Calculated properties

Calculations on the Sc5TlGa2 (112) surface [I4/mcm] with r²SCAN+rVV10 yield a work function φ of 3.09 eV.

Calculations on the HfAsS (010) surface [Immm] with r²SCAN+rVV10 yield a work function φ of 4.83 eV.

In the lab, Nb (Im-3m) shows a work function of 4.18 eV ((310) face). Calculations on the Nb (310) surface [Pm-3n] with r2SCAN yield a work function φ of 3.93 eV.

Calculations on the Sc2Au2Tl (201) surface [P4/mbm] with r²SCAN+rVV10 yield a work function φ of 3.75 eV.